Computed values

[DFT (LDA)] trigonal nickel disulfide (NiS₂) [P-3m1] (remark: doubtful: it relaxed to a cell whose proportions differ from the given one's by over 8%; without LO-TO splitting): highest zone-center phonon frequency = 354 cm-1; vs observed: NiS2 (Pa-3): highest zone-centre phonon 490 cm⁻¹ (Raman)
[PBEsol+DMFT] orthorhombic Nb₂Hf₂CN₃ [Cmmm]: largest lasting moment of a d shell in the paramagnet = 0.116 μB, largest instantaneous moment of a d shell = 1.616 μB, mass enhancement of the quasiparticles = 1.079